Calculated properties

cubic Cd4As2Br3 (space group Pa-3, no. 205), on the r2SCAN+rVV10 structure | r2SCAN+rVV10 with independent particles and HSE06's gap, where absorption reaches 1 per μm | calculated optical band gap energy: 2.19 eV
frankdicksonite (barium difluoride), on the r2SCAN structure | r2SCAN with independent particles and r2SCAN's gap, where absorption reaches 1 per μm (remark: by direct transitions alone, 0.12 eV above the indirect gap) | calculated optical band gap energy: 7.53 eV; vs expt.: band gap 10.5 eV
triclinic niobium(V) bromide (NbBr5) (space group P-1, no. 2), on the r2SCAN+rVV10 structure | G0W0 and the Bethe-Salpeter equation, for the lowest exciton, which may be dark or indirect (remark: estimated for the indirect exciton, with the direct one at 2.09 eV) | calculated optical band gap energy: 2.01 eV; vs expt.: NbBr5 (phase not stated): band gap 2.0 eV
t-tellurium, on the r2SCAN+rVV10 structure | r2SCAN+rVV10 with independent particles and HSE06's gap, where absorption reaches 1 per μm | calculated optical band gap energy: 0.68 eV; vs expt.: band gap 0.33 eV (298 K)
rock-salt barium monotelluride (space group Fm-3m, no. 225), on the r2SCAN+rVV10 structure | G0W0 and the Bethe-Salpeter equation, for the lowest exciton, which may be dark or indirect (remark: estimated for the indirect exciton, with the direct one at 3.24 eV) | calculated optical band gap energy: 2.84 eV
monoclinic InSb2Se4Br (space group C2/m, no. 12), on the r2SCAN+rVV10 structure | G0W0 and the Wannier-Mott model, for the lowest exciton, which may be dark or indirect (remark: estimated for the indirect exciton, with the direct one at 1.76 eV, and with the binding by the Wannier–Mott model) | calculated optical band gap energy: 1.67 eV; vs expt.: band gap 1.35 eV (UV-vis diffuse reflectance)
wurtzite cadmium monosulfide, on the r2SCAN+rVV10 structure | r2SCAN+rVV10 with independent particles and G0W0's gap, where absorption reaches 1 per μm | calculated optical band gap energy: 2.51 eV; vs expt.: band gap 2.41 eV
rock-salt lead monotelluride, on the r2SCAN+rVV10 structure | G0W0 and the Wannier-Mott model, for the lowest exciton, which may be dark or indirect (remark: with the binding by the Wannier–Mott model) | calculated optical band gap energy: 1.24 eV; vs expt.: band gap 0.19 eV (rock salt, 4 K, earlier experiment)
tetragonal RbSn2Br5 (space group I4/mcm, no. 140), on the r2SCAN+rVV10 structure | G0W0 and the Bethe-Salpeter equation, for the lowest exciton, which may be dark or indirect (remark: estimated for the indirect exciton, with the direct one at 3.77 eV) | calculated optical band gap energy: 3.53 eV; vs expt.: optical gap 3.2 eV (powder, optical spectroscopy)
In(OH)3 (space group R-3), on the r2SCAN structure | G0W0 and the Bethe-Salpeter equation, for the lowest exciton, which may be dark or indirect (remark: estimated for the indirect exciton, with the direct one at 5.29 eV) | calculated optical band gap energy: 5.15 eV; vs expt.: In(OH)3 (Im-3): band gap 5.15 eV
monoclinic magnesium wolframate, on the r2SCAN structure | G0W0 and the Bethe-Salpeter equation, for the lowest exciton, which may be dark or indirect | calculated optical band gap energy: 4.33 eV; vs expt.: band gap 4.06 eV (wolframite, monoclinic)
B1 strontium monosulfide, on the r2SCAN+rVV10 structure | G0W0 and the Bethe-Salpeter equation, for the lowest exciton, which may be dark or indirect (remark: estimated for the indirect exciton, with the direct one at 4.58 eV) | calculated optical band gap energy: 4.05 eV; vs expt.: band gap 4.32 eV (an indirect gap, at an unstated temperature)
triclinic AgPd(IO3)3 (space group P-1, no. 2), on the r2SCAN structure | G0W0 and the Bethe-Salpeter equation, for the lowest exciton, which may be dark or indirect | calculated optical band gap energy: 2.22 eV
calomel (mercury monochloride), on the r2SCAN+rVV10 structure | r2SCAN+rVV10 with independent particles and HSE06's gap, where absorption reaches 1 per μm (remark: by direct transitions alone, 0.63 eV above the indirect gap) | calculated optical band gap energy: 3.93 eV; vs expt.: band gap 3.5 eV
wurtzite cadmium(II) selenide (space group P63mc, no. 186), on the r2SCAN+rVV10 structure | r2SCAN with spin-orbit coupling, by independent particles and with the shift to HSE06's gap, where absorption reaches 1 per μm | calculated optical band gap energy: 1.53 eV; vs expt.: band gap 1.74 eV (α, 298 K)
K2S (space group Fm-3m), on the r2SCAN+rVV10 structure | G0W0 and the Bethe-Salpeter equation, for the lowest exciton, which may be dark or indirect (remark: estimated for the indirect exciton, with the direct one at 3.86 eV) | calculated optical band gap energy: 3.70 eV
defect chalcopyrite mercury selenogallate, on the r2SCAN+rVV10 structure | r2SCAN+rVV10 with independent particles and HSE06's gap, where absorption reaches 1 per μm | calculated optical band gap energy: 1.94 eV; vs expt.: band gap 1.8 eV (powder, 295 K, diffuse reflectance)